Simulation summary

## fcc neptunium dihydride, substitutional Hf impurity at the Np site, substituted fraction x = 1/16
GGA-PBEsol results
remark: not the ground state
substitutional energy: -1.7 eV

## ordered CdGeP0.5Sb1.5 (space group C2, #5)
PET-OMAD-S (machine-learned potential) results
compression modulus: 51 GPa

## Ag4 Al3, (100) thin film, ~11 Å thick ({211} of the parent cubic lattice), outermost Ag replaced by Hg
LDA results
vacuum work function: 4.2 eV

## Sc3NiC4 (space group Immm), (100) surface, 8.5 Å film
HSE results
vacuum work function: 3.9 eV

## ordered In0.5Ga0.5As0.5Sb0.5 (space group Pmm2, #25)
HSE results
calculated HOMO-LUMO gap: 0.190 eV

## In6P5As (space group Pmm2), neutral P vacancy (site 3 of 3), 24-atom cell, from the pure elements
LAK results
remark: doubtful: it includes the strain energy of another functional's geometry
formation energy: 2.7 eV

## Al6 Co5 Fe1 (space group Cmmm, #65)
EAM (force field) results
compression modulus: 129 GPa

## O9 Pb1 Sr3 Zr2 (space group P-3m1, #164)
r²SCAN results
remark: doubtful
direction-averaged hole mass m_h (harmonic mean): 1.262 m0

## romarchite (tin monoxide), two-dimensional (2D) nanosheet, layer count 3
LDA results
calculated band gap: 0.5 eV
experimental value: SnO (P4/nmm): optical gap = 4.2 eV (nanostructure, 1 layer, electron energy-loss onset)

## Ge1 Hf1 Ni1 (space group Pnma, #62)
HSE results
remark: doubtful: it includes the strain energy of another functional's geometry
ΔE_f: -0.8 eV per atom

## O6 Os1 Sr3 (space group P-1, #2), neutral vacancy on the Sr sublattice (5-fold site), 30-atom supercell
GGA-PBEsol results
spin polarisation of the electronic states near the Fermi level: 51.42 %
net magnetic moment of the simulation cell (spin only): 3.985 μ_B
highest spin magnetic moment among all atomic sites: 0.713 μ_B

## In1 Ta4 (space group C2/m, #12)
r²SCAN results
cell length a: 13.67 Å
b: 4.761 Å
c: 2.889 Å
crystal density: 14.92 g/cm3
average nearest-neighbour interatomic distance: 2.771 Å
lattice parameter β (conventional cell): 96.92 deg